With HISS, we obtain for Pb6S2SeTe3(010) (space group C2/m, no. 12) (slab thickness = 13.2 Å) a calculated Eg of 1.7 eV.
With PBEsol, we obtain for NiIrSi(110) (space group F-43m, no. 216) (slab thickness = 15.4 Å) a calculated Eg of 0.0 eV.
With PBEsol, we obtain for Co2Sc7Se2(010) (space group Imm2, no. 44) (slab thickness = 6.9 Å) a calculated Eg of 0.0 eV.
Calculations on Ge2SSe (space group P21/c) with GW (G0W0@r2SCAN) yield a calculated Eg of 1.3 eV. Experiment gives Ge2SSe (alloy, Pnma) a band gap of 1.38 eV (polarised absorption and photoreflectance).